Computed values

When Ca2HgGe (I4/mmm) is calculated with MS-B86bl, the calculated band gap is 0.00 eV.
When V5Mo2 (I4/mmm) (at 10 GPa) is calculated with HSE, the calculated band gap is 0.00 eV.
We ran M11 on ordered In0.5Al0.5P (R3m) (+3% biaxial strain in the (11-20) plane) and found that its calculated band gap is 6.42 eV. When In0.5Al0.5P (alloy, F-43m) is measured, the smallest direct gap is 2.61 eV (film, 6e+17 carriers per cm³, p-type cladding layer in laser structure, photoreflectance).
When CsYHgSe3 (Cmcm) is calculated with vdW-DF-cx, the calculated band gap is 1.40 eV. Experiment gives it a band gap of 2.54 eV (single crystal, (001) face, single-crystal optical absorption).